Calculated properties

Calculations on Ti2NbSb (P4/mmm) with PBEsol (remark: without LO-TO splitting) yield a highest phonon wavenumber at q = 0 (without LO–TO splitting) of 258 cm-1. With PET-OMat-S (machine-learned potential), we obtain for Pb2Ge3 (R3m) (remark: without LO-TO splitting) a highest phonon wavenumber at q = 0 (without LO–TO splitting) of 233 cm-1. Calculations on Rb3Cl2Br (P-3m1) with PET-OMAD-S+D3(BJ) (machine-learned potential) (remark: without LO-TO splitting) yield a highest phonon wavenumber at q = 0 (without LO–TO splitting) of 158 cm-1. Calculations on Ag3TlTiS4 (P-43m) with BLYP (remark: without LO-TO splitting) yield a highest phonon wavenumber at q = 0 (without LO–TO splitting) of 361 cm-1. Calculations on LaY4 (Cmmm) with PET-OMat-S (machine-learned potential) (remark: without LO-TO splitting) yield a highest phonon wavenumber at q = 0 (without LO–TO splitting) of 155 cm-1. With SevenNet-l3i5 (machine-learned potential), we obtain for LaCuF6 (R-3) (remark: doubtful: it relaxed to a cell whose proportions differ from the given one's by over 8%; without LO-TO splitting) a highest phonon wavenumber at q = 0 (without LO–TO splitting) of 559 cm-1. With PBEsol, we obtain for VFe2Al (Fm-3m) (under biaxial strain of +1% in the (001) plane) (remark: without LO-TO splitting) a highest phonon wavenumber at q = 0 (without LO–TO splitting) of 387 cm-1. Calculations on ordered Sc0.4In0.4Ga0.2N (R-3m) with PET-OMat-S (machine-learned potential) (remark: without LO-TO splitting) yield a highest phonon wavenumber at q = 0 (without LO–TO splitting) of 617 cm-1. Calculations on C5H5NS3 (P-1) with rVV10 (remark: without LO-TO splitting) yield a highest phonon wavenumber at q = 0 (without LO–TO splitting) of 3097 cm-1. With HSE06, we obtain for FeCu7 (I4/mmm) (remark: without LO-TO splitting) a highest phonon wavenumber at q = 0 (without LO–TO splitting) of 238 cm-1. With PBEsol, we obtain for CsHSb2MoO9 (P2_1/c) (remark: without LO-TO splitting) a highest phonon wavenumber at q = 0 (without LO–TO splitting) of 2699 cm-1. With BEEF-vdW, we obtain for CsClF (I4/mmm) (remark: without LO-TO splitting) a highest phonon wavenumber at q = 0 (without LO–TO splitting) of 380 cm-1. Calculations on Ba3VN3 (Cmcm) with PET-OMat-S (machine-learned potential) (remark: without LO-TO splitting) yield a highest phonon wavenumber at q = 0 (without LO–TO splitting) of 708 cm-1. With r2SCAN+D3(BJ)-ATM, we obtain for C22H32Se4 (P-1) (remark: without LO-TO splitting) a highest phonon wavenumber at q = 0 (without LO–TO splitting) of 3116 cm-1. With PBEsol, we obtain for Ta2PtSi2 (Immm) (remark: without LO-TO splitting) a highest phonon wavenumber at q = 0 (without LO–TO splitting) of 528 cm-1. With PET-OMat-S (machine-learned potential), we obtain for CaMg3Hf4Co6 (Pm) (remark: without LO-TO splitting) a highest phonon wavenumber at q = 0 (without LO–TO splitting) of 325 cm-1. With PBEsol, we obtain for HfPdMnGa (F-43m) (remark: without LO-TO splitting) a highest phonon wavenumber at q = 0 (without LO–TO splitting) of 212 cm-1. With PET-OMat-S (machine-learned potential), we obtain for Au2GeS3 (Imm2) (remark: without LO-TO splitting) a highest phonon wavenumber at q = 0 (without LO–TO splitting) of 328 cm-1. With PET-OMat-S (machine-learned potential), we obtain for ordered SnSe0.5Te0.5 (P4/mmm) (in the unit cell of Ge2SeTe) (remark: without LO-TO splitting) a highest phonon wavenumber at q = 0 (without LO–TO splitting) of 161 cm-1. Calculations on Ba3GeAlSn2 (Imm2) with PET-MAD-S 1.6 (machine-learned potential) (remark: without LO-TO splitting) yield a highest phonon wavenumber at q = 0 (without LO–TO splitting) of 324 cm-1. Calculations on Mn2CoGe (P4/mmm) with PBEsol (remark: without LO-TO splitting) yield a highest phonon wavenumber at q = 0 (without LO–TO splitting) of 316 cm-1. With r2SCAN+D3(BJ), we obtain for EuRuAs (P4/nmm) (remark: without LO-TO splitting) a highest phonon wavenumber at q = 0 (without LO–TO splitting) of 257 cm-1. Calculations on Au2Pt7 (P-31m) with LDA (remark: without LO-TO splitting) yield a highest phonon wavenumber at q = 0 (without LO–TO splitting) of 178 cm-1. With r2SCAN, we obtain for 36H-carborundum (P3m1) (under biaxial strain of +1% in the (0001) plane) (remark: without LO-TO splitting) a highest phonon wavenumber at q = 0 (without LO–TO splitting) of 963 cm-1. Experimentally, unstrained SiC (3C (zinc blende), F-43m) has a highest zone-centre phonon of 797.5 cm⁻¹ (292 K, FTIR reflectance).